Simulation summary

At the r2SCAN+rVV10 level, Mo7Se20 [P3, no. 143] shows a static permittivity that screens a point charge of 9.2. At the r2SCAN, harmonic level, MgRe2N4 [Pbcn] shows a lowest optical phonon at Γ (negative if imaginary) by r2SCAN of 41 cm⁻¹, a highest phonon at Γ without the LO shift by r2SCAN of 834 cm⁻¹, a lowest phonon among the waves that double the cell (negative if imaginary) by r2SCAN of 28 cm⁻¹, a most imaginary phonon (negative, or 0 if there is none) by r2SCAN of 0 cm⁻¹, a top of the phonon spectrum by r2SCAN of 834 cm⁻¹ and a mean phonon frequency by r2SCAN of 460 cm⁻¹. According to DFT-r2SCAN, Mn5CoN2 [Cmmm, no. 65] has a volume of 11.6 Å³/atom. According to DFT-r2SCAN, Nb2Si [P6_222, no. 180] has a bulk modulus of 202 GPa. At the DFT-HSE06 level, AgNbMoS4 [Cmcm, no. 63] shows a theoretical band gap of 0.80 eV. According to r2SCAN+rVV10, the (100) surface plane of strontium tungstate (SrWO4) [I4_1/amd, no. 141] has an ionization potential of 7.70 eV. According to r2SCAN+rVV10, KIn5Sb5 [R-3m] has a magnetic moment of 0.00 μB/atom. According to r2SCAN+rVV10, ordered Ge0.25Si0.75C [I-42m, no. 121] has a bulk modulus of 220 GPa. At the HSEsol level, Ba8AgBi8Cl39 [P2, no. 3] shows a formation energy of -1.68 eV/atom. At the r2SCAN+rVV10 level, Zr5ZnSb2 [C2, no. 5] shows a shear modulus of 58 GPa and a Young's modulus of 149 GPa. At the r2SCAN+rVV10 level, SrPbSe2 [I4_1/amd, no. 141] shows a volume of 29.7 Å³/atom. At the DFT-r2SCAN level, PrNiGa [Pnma] shows a formation energy of -0.55 eV/atom. According to r2SCAN+rVV10, LaGeO2N [C2/c, no. 15] has a density of 5.51 g/cm³, an energy above competing phases of 47 meV/atom and a cohesive energy of 6.01 eV/atom. According to r2SCAN+rVV10, 2H-strontium nickelate has a formation energy of -2.00 eV/atom. As measured, LuFeO3 (Pnma) has a volume of 10.94 Å³/atom (diffraction). According to DFT-r2SCAN, LuFeO3 orthoferrite has a volume of 10.9 Å³/atom. According to r2SCAN+rVV10, PtSn3O8 [Pmn2_1, no. 31] has a theoretical least direct gap of 1.10 eV.